formula  symmetry  system  theory  result  observed
MnRu2Sb  Fm-3m  -  LDA (VWN)  density of states within about 0.4 eV of the Fermi energy 0.589 states/eV per atom; spin polarization near E$_{F}$ 87.12 %; maximum local spin moment 3.432 Bohr magnetons  ordered moment 4.4 μB (for Mn, neutron diffraction)
Sc$_{2}$InN  Cmcm  point defect V$_\text{Sc}$[0] (4-fold site), 32-site supercell  hybrid DFT (HSE06)  density of states within about 0.4 eV of the Fermi energy 0.383 states/eV per atom  -
Mg$_{5}$La$_{6}$Ag  Cmmm  -  HSE12s  density of states within about 0.4 eV of the Fermi energy 0.895 states/eV per atom  -
La$_{2}$Zn$_{4}$Al$_{3}$Si  P$\bar{4}$m2  point defect Si$_\text{Zn}$[0] (site 2 of 3), 40-site supercell  r2SCAN+D3(BJ)  density of states within about 0.4 eV of the Fermi energy 0.253 states/eV per atom  -